Calculated properties

trigonal Pd6GeSi2 (P3, #143), neutral Ge-on-Si antisite (GeSi) (site 2 of 2), 27 atoms per supercell
functional: DFT-PBE
DOS within ~0.4 eV of EF: 0.226 states/eV per atom

hexagonal TaWTe4 (P-6m2, #187), neutral Ta-on-W antisite (TaW), pure-element reservoirs, 24-atom supercell
functional: DFT-PBE
remark: doubtful: it includes the strain energy of another functional's geometry
E_f: -0.86 eV

trigonal In2AlAs2Sb (P3m1, #156)
functional: MS2
hole conductivity effective mass (directional harmonic mean): 0.078 m₀

orthorhombic HfSnS4 (Imma, #74), (110)-oriented surface, d_slab = 7.8 Å
functional: DFT (LDA)
conduction band minimum below the vacuum level: 5.58 eV

monoclinic WSSe (Cm, #8), freestanding sheet, 3 ML
functional: revPBE
remark: doubtful
E_vac − E_VBM: 4.90 eV

BN (P-6m2), sheet, 3 layers
functional: HSE06@PBE
calculated direct gap Eg,dir: 5.929 eV
experimental value: BN (hexagonal (layered), P63/mmc): smallest direct gap 6.42 eV (film, 300 K, photocurrent excitation spectroscopy)

rock-salt titanium carbide, (110)-oriented surface, d_slab = 15.3 Å
functional: DFT-PBE
DOS within ~0.2 eV of EF: 0.327 states/eV per atom

SnGeSiN4 (Pm), Al substituting for Sn (site 1 of 2), 1 in 4
functional: DFT-PBE
unit-cell edge length a: 7.989 Å
b-axis length: 3.122 Å
length of lattice vector c: 8.238 Å
⟨dNN⟩ (dopant site, 4-fold coordination): 1.839 Å
volume change per atom: -1.674 %

tetragonal SrCa5Nb2O8 (I4/mmm, #139)
functional: DFT-r2SCAN
formation energy per atom: -2.61 eV per atom

super-Cmcm indium antimonide, neutral In vacancy (VIn) (site 2 of 2), 24-site supercell, μ_In at the In-rich limit
functional: DFT-PBEsol
E_f: 0.69 eV

rhombohedral GaAsP2Se6 (R3, #146), freestanding sheet, 4 ML
functional: optB88-vdW
remark: doubtful
conduction band minimum below the vacuum level: 4.60 eV

rhombohedral LaY (R3m, #160), neutral La vacancy (VLa) (site 1 of 3), 24 atoms per supercell
functional: DFT-r2SCAN
average nearest-neighbor outward relaxation at the defect site: -0.016 Å
largest host-atom relaxation distance: 0.070 Å